| compound | symmetry | system | functional | volume per atom [Å³ per atom] | observed |
|---|---|---|---|---|---|
| AuAgY2Te | P-6m2, no. 187 | at 1.5 GPa | HSE06 | 26.1 | - |
| Sc2AuIn | P4/mmm | at 1 GPa | LDA | 19.3 | - |
| Br | R-3m | - | r2SCAN+D3(BJ) | 35.1 | Br (Cmce): volume 33.99 Å³/atom (250 K, diffraction) |
| PtYGe3 | I4mm, no. 107 | - | r2SCAN | 19.4 | - |
| PNO | Cc, no. 9 | +3% biaxial strain in the (001) plane | PET-OMat-S+D3(BJ) (machine-learned potential) | 13.0 | - |
| InSc2YN4 | I-4m2, no. 119 | -0.8% biaxial strain in the (001) plane | PBEsol | 12.2 | - |
| GaIn3As3Sb | Pm, no. 6 | - | HSE06 | 28.7 | - |
| MgSO4 | I-4 | +0.5% uniaxial strain along [001] | r2SCAN | 17.0 | unstrained MgSO4 (Pnma): volume 11.30 Å³/atom (4 K, diffraction) |
| SnAgLu2 | Fm-3m, no. 225 | - | rev-vdW-DF2 | 23.6 | - |
| NbAsP | C2/m, no. 12 | - | PBEsol | 16.8 | - |
| Sn3CdSe4 | P4/mmm, no. 123 | - | HSE06 | 26.3 | - |
| AgCu3Nb2 | P-6m2, no. 187 | - | HSE06 | 14.5 | - |
| RuCaO4F | C2/m, no. 12 | - | SevenNet-l3i5 (machine-learned potential) | 18.7 | - |
| PtPdTi2Ge2 | P-4m2, no. 115 | - | optB88-vdW | 17.8 | - |
| Ga2ScLa | P4/mmm, no. 123 | -1% uniaxial strain along [001] | mBEEF | 22.2 | - |
| Al2InP2Sb | Cm, no. 8 | +1.2% uniaxial strain along [100] | PET-OMat-S (machine-learned potential) | 25.5 | - |
| BiSn2SbS5 | R3m, no. 160 | - | LDA | 24.2 | - |
| Lu2Si2O7 | Fd-3m, no. 227 | - | r2SCAN | 9.8 | Lu2Si2O7 (C2/m): volume 12.51 Å³/atom (293 K, diffraction) |
| Ag2HgSiS4 | I-42m, no. 121 | - | vdW-DF-C09 | 22.2 | - |
| SrAg2GaSn | C2 | - | MACE-MPA-0 (machine-learned potential) | 24.3 | - |
| MnPbCs2Br6 | P-3m1, no. 164 | - | r2SCAN+rVV10 | 35.8 | - |
| Bi2SrO6 | P-31m, no. 162 | at 9 GPa | MACE-MPA-0 (machine-learned potential) | 15.0 | Bi2SrO6 (P-31m) at ambient pressure: volume 15.77 Å³/atom (diffraction) |
| Cu2RhMg | I-4m2, no. 119 | - | r2SCAN | 13.3 | - |
| AuRbCsP | Ama2, no. 40 | - | r2SCAN | 33.4 | - |
| Ge3SSe2 | C2/c, no. 15 | - | r2SCAN | 21.4 | - |
| HfSnO4 | C2/m | - | PBEsol | 13.9 | - |
| Zr2Hf2O | P-3m1, no. 164 | - | r2SCAN | 18.7 | - |
| NbTa2VC4 | P4/mmm, no. 123 | - | mBEEF | 10.5 | - |
| Mg2CdO3 | P-3m1, no. 164 | - | PBEsol | 10.6 | - |
| Zn4YAl | P6/mmm, no. 191 | - | MACE-MPA-0 (machine-learned potential) | 17.7 | - |
| IrRbKCsH6 | F-43m, no. 216 | - | LDA | 15.4 | - |
| AlMo2W | P42/mmc, no. 131 | - | r2SCAN-L | 15.3 | - |